{"compound": "BiAl2S4 (bismuth aluminum sulfide)", "space_group": "P4/nnc", "method": "r²SCAN+rVV10", "E_form [eV per atom]": -1.0}
{"compound": "TiRuTe (titanium ruthenium telluride)", "space_group": "F-43m", "method": "r2SCAN", "shear modulus [GPa]": 59, "modulus of elasticity [GPa]": 159}
{"compound": "KTlZnSiTe4", "space_group": "I222", "method": "HSE06", "E_form [eV per atom]": -0.5}
{"compound": "Ag3SbTe4", "space_group": "I-42m", "method": "r2SCAN", "bulk modulus B_0 [GPa]": 41}
{"compound": "Sn17Ge2 (tin germanide)", "space_group": "P1", "method": "r2SCAN", "calculated band gap [eV]": 0.1}
{"compound": "YOF", "space_group": "P-4", "system": "(211) surface", "method": "r2SCAN", "remark": "perhaps lowered by a distortion", "surface energy per unit area [J/m2]": 1.0}
{"compound": "Cu3Au-type InZr3", "method": "r²SCAN+rVV10", "volume [Å3/atom]": 22, "experiment": "volume = 22.18 Å³/atom (diffraction)"}
{"compound": "B20 RhGe", "space_group": "P213", "method": "r2SCAN", "shear modulus [GPa]": 52, "modulus of elasticity [GPa]": 133}
{"compound": "Li4MgZr15N20 (lithium magnesium zirconium nitride)", "space_group": "Pm", "method": "r2SCAN", "633 nm reflectivity contrast between light polarizations [points]": 12, "average interband ε_2 from 800 to 2500 nm": 8.9, "mean absorption cross section per unit volume of a small sphere in water at wavelengths from 700 to 1350 nm [μm² per μm³]": 23.5, "mean absorption cross section per unit volume of a small sphere in water at wavelengths from 400 to 700 nm [μm² per μm³]": 11.8}
{"compound": "Sc-Ni compound ScNi", "space_group": "Pm-3m", "system": "(110) face, ISPIN = 1", "method": "r2SCAN", "surface energy per unit area [J/m2]": 1.4}
{"compound": "Cu3In2AlO6 (copper indium aluminum oxide)", "space_group": "P63/mcm", "system": "temperature: 300, grain: 50", "method": "r²SCAN+U", "largest principal value of the r2SCAN+U BTE lattice thermal conductivity tensor at 300 K [W/mK]": 20.01, "average lattice thermal conductivity of the isotopically pure crystal at 300 K (BTE, r2SCAN+U) [W/mK]": 18.49, "4-phonon to total scattering rate ratio τ_4ph⁻¹/τ_tot⁻¹ for heat-carrying modes (phonon BTE, r2SCAN+U, 300 K) [%]": 16.1, "mean free path at which the normalized cumulative κ_ph reaches 0.5 at 300 K in r²SCAN+U BTE calculations [nm]": 120.4, "lattice thermal conductivity along the a axis at 300 K from the Boltzmann transport equation with r2SCAN+U [W/mK]": 17.38, "b-axis κ_L at 300 K from the phonon BTE with r2SCAN+U [W/mK]": 17.38}
{"compound": "Ca-Sc-Ag compound CaScAg2", "space_group": "P4/mmm", "method": "PBEsol", "shear modulus [GPa]": 25, "modulus of elasticity [GPa]": 66}
{"compound": "InScCaSrTe4", "space_group": "P2/m", "method": "r2SCAN", "shear modulus [GPa]": 22, "modulus of elasticity [GPa]": 55}
{"compound": "perovskite SnSrO3(100) surface", "space_group": "Pnma", "method": "r2SCAN", "surface energy per unit area [J/m2]": 1.4}
{"compound": "Sr2Hg2Nb3O10 (strontium mercury niobium oxide)", "space_group": "I4/mmm", "method": "r²SCAN+rVV10", "density [g/cm³]": 6.65, "energy above the convex hull of competing phases [meV atom⁻¹]": 65, "E_coh per atom [eV per atom]": 5.88, "DOS(E_F) [per eV per atom]": 0.04}
{"compound": "chalcopyrite FeAgSe2", "method": "HSE06", "calculated band gap [eV]": 1.7, "experiment": "band gap = 0.23 eV (chalcopyrite)"}